r2SCAN meta-GGA gives GeIn4S3 in I4/mmm a formation energy from the elements of -0.45 eV/atom.
r2SCAN meta-GGA gives Pb2STe in I-42d a minimum optical phonon frequency ω_min at the Γ point (imaginary modes negative) of -28.05 1/cm.
Measurements on GeS (Pnma) find a volume of 20.54 Å³/atom (diffraction). r²SCAN+rVV10 predicts that α-germanium monosulfide has an average volume per atom of 21.1 Å³ per atom.
r2SCAN meta-GGA predicts that Cu2GeTe4Zn in I-4 (under biaxial strain of -1.5% in the (001) plane, other dimensions fixed) (remark: doubtful: the gap is so narrow that the bands may be crossed or inverted) has a calculated bandgap of 0.08 eV.
GGA-PBEsol predicts that NbZr2C in Cmcm (+3% biaxial strain in the (010) plane) (remark: without LO-TO splitting) has a highest phonon wavenumber at q = 0 (without LO–TO splitting) of 474 1/cm.
r2SCAN meta-GGA gives B2NP in Pmc21 an a-axis length of 2.885 Å, a b lattice parameter of 5.031 Å, a lattice constant c of 4.784 Å, a theoretical density of 3.186 g/cm3, an average distance from each atom to its closest neighbor of 1.698 Å and a minimum first-shell coordination distance d_min of P of 1.897 Å.
Stillinger-Weber (force field) predicts that Hg3S2Se2Zn in C2 has an average volume per atom of 25.2 Å³ per atom.
GGA-PBEsol predicts that Al5AsSb4 in I-4 (at 1 GPa) has an average volume per atom of 27.5 Å³ per atom.
CHGNet 0.3.0 (machine-learned potential) gives V2MoO8 in Cmm2 (+2% uniaxial strain along [001]) a strain energy of 0.726 meV per atom and a stress along the uniaxial loading direction (positive for tension) of 0.733 GPa.
r²SCAN+SOC predicts that zinc blende strontium oxide in F-43m has a ΔE relative to the B1 phase of 210.4 meV per atom.
GGA-PBEsol predicts that Al4N3P in I-42m has an average volume per atom of 12.5 Å³ per atom.
SevenNet-0 (machine-learned potential) gives Pt2VW in Cmmm a Voigt–Reuss–Hill shear modulus of 80.35 GPa, a modulus of elasticity (Hill average) of 221.9 GPa, a ν_H of 0.381, a longitudinal wave velocity of the polycrystalline aggregate of 4.924 km/s, a shear sound speed (polycrystalline) of 2.158 km/s and a Debye temperature from elastic constants of 293.9 K.